Computed values

crystal	symmetry	case	method	remark	result	lab value
Sn<sub>2</sub>SSe	R-3m	-	GGA-PBE	-	lattice constant a 4.211 Å; lattice constant c 20.61 Å; density 5.483 g/cm³; mean distance to the nearest neighbour 2.957 Å; shortest distance between two atoms 2.937 Å	-
edgarbaileyite (Hg<sub>6</sub>Si<sub>2</sub>O<sub>7</sub>)	-	Ga-on-Si substitution, 1/4 substitution	GGA-PBEsol	-	lattice constant a 11.96 Å; lattice constant b 7.527 Å; lattice constant c 5.995 Å; mean distance from the doped site to its 4 nearest neighbours 1.833 Å; change in volume per atom -0.089 %	-
TiTa2N3	I4/mmm	-	GGA-PBEsol	-	lattice constant a 3.064 Å; lattice constant c 12.97 Å	-
HfTi<sub>2</sub>N<sub>3</sub>	I4/mmm	Mo-on-Hf substitution, 1/5 substitution	GGA-PBEsol	-	lattice constant a 3.049 Å; lattice constant c 12.90 Å; mean distance from the doped site to its 6 nearest neighbours 2.176 Å; change in volume per atom -1.278 %	-
monoclinic WMoP3As	Cm	selenium replacing arsenic, 16.7% Se	GGA-PBE	-	lattice constant a 8.691 Å; lattice constant b 3.230 Å; lattice constant c 7.559 Å; mean distance from the doped site to its 6 nearest neighbours 2.592 Å; change in volume per atom 0.331 %	-
CdZnTe<sub>2</sub>	R3m	B-on-Zn substitution, 1/7 substitution	GGA-PBE	-	lattice constant a 4.495 Å; lattice constant c 22.16 Å; mean distance from the doped site to its 4 nearest neighbours 2.391 Å; change in volume per atom -1.690 %	-
TaNbP<sub>2</sub>	Pmm2	-	GGA-PBEsol	-	lattice constant a 3.286 Å; lattice constant b 3.317 Å; lattice constant c 5.693 Å	-
half-Heusler YNiSb	-	-	GGA-PBEsol	-	lattice constant a 6.272 Å; density 7.252 g/cm³; mean distance to the nearest neighbour 2.716 Å; mean distance from Y to its 4 nearest neighbours 2.716 Å	a = 6.312 Å (diffraction)
wurtzite InP	P63mc	-	GGA-PBEsol	-	lattice constant a 4.149 Å; lattice constant c 6.811 Å	InP (P63mc): a = 4.142, c = 6.801 Å (nanostructure, X-ray diffraction)
TaSiC<sub>2</sub>	P3m1	-	GGA-PBE	-	lattice constant a 3.219 Å; lattice constant c 16.66 Å	-
YSc<sub>2</sub>N<sub>3</sub>	P2/m	O-on-N substitution (site 4 of 4), 1/12 substitution	r²SCAN	-	lattice constant a 5.679 Å; lattice constant b 3.289 Å; lattice constant c 8.045 Å; mean distance from the doped site to its 6 nearest neighbours 2.356 Å; change in volume per atom -0.444 %	-
TiNbCo<sub>4</sub>	F-43m	Sc-on-Nb substitution, 1/4 substitution	GGA-PBEsol	-	lattice constant a 6.604 Å; mean distance from the doped site to its 16 nearest neighbours 2.799 Å; change in volume per atom 0.564 %	-
cubic BaTiO3	Pm-3m	-	GGA-PBE	-	lattice constant a 4.027 Å; density 5.929 g/cm³; mean distance to the nearest neighbour 2.180 Å; mean distance from Ba to its 12 nearest neighbours 2.848 Å	a = 4.01 Å (cubic perovskite), density = 6.02 g/cm³ (cubic)
NbCu	P63/mmc	-	GGA-PBEsol	-	lattice constant a 3.976 Å; lattice constant c 4.663 Å; density 8.138 g/cm³; mean distance to the nearest neighbour 2.453 Å; shortest distance between two atoms 2.331 Å	-
Zn<sub>3</sub>S<sub>2</sub>Se	Imm2	-	LDA	-	lattice constant a 3.799 Å; lattice constant b 11.40 Å; lattice constant c 5.372 Å; density 4.841 g/cm³; mean distance to the nearest neighbour 2.305 Å; shortest distance between two atoms 2.289 Å	-
InAlN<sub>2</sub>	P3m1	-	r²SCAN	-	lattice constant a 3.308 Å; lattice constant c 5.455 Å; density 5.455 g/cm³; mean distance to the nearest neighbour 1.951 Å; mean distance from In to its 4 nearest neighbours 2.118 Å	-
L12 Mg<sub>3</sub>Sn	-	-	r²SCAN	-	lattice constant a 4.447 Å	Mg3Sn (Pm-3m): a = 4.53 Å (nanostructure, aberration-corrected STEM)
ZrAlB<sub>4</sub>	Pmmm	-	GGA-PBE	-	lattice constant a 3.112 Å; lattice constant b 3.422 Å; lattice constant c 5.323 Å	-
Ba<sub>2</sub>NbTiO<sub>6</sub>	P4/mmm	-	GGA-PBE	-	lattice constant a 4.082 Å; lattice constant c 8.156 Å	-
GeSiC<sub>2</sub>	R3m	-	GGA-PBEsol	-	lattice constant a 3.155 Å; lattice constant c 16.18 Å; density 4.454 g/cm³; mean distance to the nearest neighbour 1.765 Å; shortest distance between two atoms 1.578 Å	-
TiSnS<sub>2</sub>Se<sub>2</sub>	P2/m	-	PBE+D3(BJ)	-	lattice constant a 5.699 Å; lattice constant b 3.574 Å; lattice constant c 6.460 Å; density 4.907 g/cm³; mean distance to the nearest neighbour 2.526 Å; β of the conventional cell 91.72 °	-
GaBP<sub>2</sub>	P3m1	Zn-on-Ga substitution, 1/9 substitution	GGA-PBEsol	-	lattice constant a 3.464 Å; lattice constant c 5.934 Å; mean distance from the doped site to its 4 nearest neighbours 2.252 Å; change in volume per atom -0.876 %	-
Ag<sub>3</sub>Zn<sub>3</sub>Ga<sub>2</sub>	Amm2	Li-on-Zn substitution (site 1 of 2), 1/12 substitution	GGA-PBEsol	-	lattice constant a 4.588 Å; lattice constant b 5.688 Å; lattice constant c 9.512 Å; mean distance from the doped site to its 12 nearest neighbours 2.783 Å; change in volume per atom -0.406 %	-
Fe<sub>2</sub>PtNi	P2/m	Cr-on-Fe substitution (next to 6 Fe, 4 Ni and 2 Pt), 1/16 substitution	GGA-PBE	doubtful	lattice constant a 4.461 Å; lattice constant b 2.672 Å; lattice constant c 4.523 Å; mean distance from the doped site to its 12 nearest neighbours 2.633 Å; change in volume per atom -0.026 %	-